Q: What does PBE+D3 give for the (010) Ge1 O4 Si1 surface (Cmmm) (film thickness 12.4 Å)?
A: The VBM depth below vacuum is 7.78 eV.

Task: estimate the PBEsol result for the (11-20) Cd1 Hg1 S1 Te1 surface (R3m) (film thickness 8.7 Å).
Answer: surface energy 0.19 J/m2

Q: What does PBEsol give for Mo1 Si1 (P-6m2)?
A: The a is 3.098 Å, the lattice parameter c is 3.499 Å, the ρ is 7.083 g/cm³, the average nearest-neighbor distance ⟨dNN⟩ is 2.502 Å and the Mo–neighbour distance averaged over the 6 closest atoms is 2.502 Å.

Task: estimate the LDA result for Co1 Fe1 Pt2 (Cmmm).
Answer: density of states within about 0.4 eV of the Fermi energy 1.148 states/eV per atom, spin polarization near the Fermi level -36.33 % and highest spin magnetic moment among all atomic sites 2.780 μB

Q: What does PBE give for the point defect V_Hg^{0} in Hg1 K1 Sb1 (P6_3/mmc) (24-atom supercell, referenced to the pure elements) (remark: doubtful)?
A: The E_form is 1.48 eV.

Task: estimate the PBEsol result for Br1 Cl5 Rb2 Sn1 (I4mm).
Answer: ρ 3.426 g/cm³, average nearest-neighbor distance ⟨dNN⟩ 2.721 Å, a 7.214 Å, lattice parameter c 10.19 Å, mean Br NN distance 2.599 Å and mean Cl NN distance 2.448 Å

Q: What does rev-vdW-DF2 give for a sheet of Sn2PtSSe5 (Cm) (1 layer) (remark: doubtful)?
A: The VBM depth below vacuum is 5.88 eV.

Q: What does MACE-MPA-0 (machine-learned potential) give for the point defect Sn_In in Al2 In3 N6 Sc1 (P31m) (1/9 substitution)?
A: The ΔE_sub is 0.16 eV.

Q: What does PBE give for the point defect Ca_Sr in Pt1 Si1 Sr1 (P2_13) (12.5% Ca doping)?
A: The a is 6.537 Å, the mean dopant-site bond length (CN = 20) is 3.652 Å and the volume change per atom is -0.862 %.

Task: estimate the PBEsol result for the (010) Br1 Mn1 S2 Sb1 surface (C2/m) (film thickness 7.6 Å).
Answer: VBM depth below vacuum 5.17 eV

Q: What does PBEsol give for the (001) Au1 Bi2 Pd1 Sn6 surface (P2) (film thickness 11.7 Å)?
A: The E_vac − EF is 4.03 eV.

Measurements on Si3N4 (P63/m) find a = 7.595 Å (β).
Task: estimate the PBE result for β-Si3N4 (P63/m).
Answer: a 7.661 Å and lattice parameter c 2.926 Å

Q: What does r2SCAN give for the (11-20) Cr1 Hf1 N3 Nb1 surface (P3m1) (film thickness 9.5 Å) (remark: doubtful)?
A: The E_vac − E_CBM is 3.44 eV.

Q: What does EAM (force field) give for Co1 Cu2 (I4/mmm) (remark: without LO-TO splitting)?
A: The maximum zone-center phonon frequency (no LO-TO splitting) is 250 cm⁻¹.

As measured, undoped WO3 (phase not stated) has a band gap of 2.7 eV (indirect, approximate).
Q: What does HSE06 give for the point defect V_W^{0} in alpha-WO3 (P4/nmm) (32-site supercell)?
A: The theoretical largest energy gap near the Fermi level is 0.546 eV, the theoretical occupied-unoccupied gap is 0.000 eV, the total spin moment ms of the cell is 4 μB and the highest spin magnetic moment among all atomic sites is 2.201 μB.

Task: estimate the rev-vdW-DF2 result for the (010) Mo1 Nb1 W2 surface (Imm2) (film thickness 4.5 Å).
Answer: density of states within about 0.2 eV of the Fermi energy 1.245 states/eV per atom

Task: estimate the rev-vdW-DF2 result for a sheet of GeO (P4/nmm) (3 layers).
Answer: E_vac − E_CBM 3.79 eV

When Al2 O3 (phase not stated) is measured, the mean surface energy is 0.905 J/m² (face).
Q: What does MACE-MPA-0 (machine-learned potential) give for the (11-20) Al2 O3 surface (R-3) (film thickness 4.8 Å)?
A: The surface energy is 1.34 J/m2.

Task: estimate the HSE06@PBE result for the (110) K1 Na1 Se1 surface (F-43m) (film thickness 7.7 Å).
Answer: theoretical minimum direct band gap 2.695 eV

Q: What does PBE give for the (11-20) Ge1 Li2 O6 W1 surface (R-3) (film thickness 10.1 Å)?
A: The surface energy is 0.88 J/m2.

Q: What does r2SCAN give for the (110) C3 Nb4 V2 surface (C2/m) (film thickness 9.0 Å)?
A: The density of states within about 0.2 eV of the Fermi energy is 0.642 states/eV per atom.

Q: What does PBE give for the (11-20) WC-type NbN surface (film thickness 10.4 Å)?
A: The density of states within about 0.2 eV of the Fermi energy is 0.466 states/eV per atom.

Task: estimate the PBEsol result for the (111) Pr surface (Fm-3m) (film thickness 5.2 Å).
Answer: net magnetic moment μ 2.56 μB/atom

Q: What does PBEsol give for the point defect V_Pb^{0} in Nb1 O6 Pb2 Ti1 (P4/mmm) (30-site supercell)?
A: The average outward displacement of the defect's nearest neighbors is 0.046 Å and the maximum change in position of a host atom is 0.211 Å.

Q: What does PET-OMat-S (machine-learned potential) give for the point defect V_Ge^{0} in Ge1 Si11 (P3m1) (48-site supercell, μ_Si at the Si-rich limit)?
A: The E_form is 3.48 eV.

Task: estimate the r2SCAN result for Ni2 Pt4 Si3 (Amm2) (remark: doubtful: it includes the strain energy of another functional's geometry).
Answer: E_form -0.62 eV per atom

Q: What does PBE give for the point defect Ge_Si^{0} (site 1 of 2) in Ge1 N4 Si2 (Cc) (28-atom supercell, referenced to the pure elements)?
A: The E_form is 2.18 eV.

Task: estimate the PBE result for C3 Nb1 V2 (P-3m1).
Answer: density of states within about 0.4 eV of the Fermi energy 0.528 states/eV per atom

Task: estimate the PBE+D3(BJ) result for a sheet of CuNi3I8 (C2/m) (1 layer).
Answer: average nearest-neighbor distance ⟨dNN⟩ 2.699 Å, vertical distance between the top and bottom atoms 3.368 Å, a 3.855 Å and b 13.60 Å

Task: estimate the r2SCAN result for Nb1 P3 Ta2 (P-62m).
Answer: E_form -1.04 eV per atom

When unstrained In1 P1 S4 (I-4) is measured, the band gap is 3.44 eV.
Task: estimate the LDA result for In1 P1 S4 (C2) (at a (100) biaxial strain of +0.75%).
Answer: theoretical largest energy gap near the Fermi level 2.112 eV and theoretical occupied-unoccupied gap 2.112 eV

Q: What does r2SCAN+D3(BJ) give for Be1 Br1 Cl1 (Ima2)?
A: The cell volume per atom is 24.2 Å^3/atom.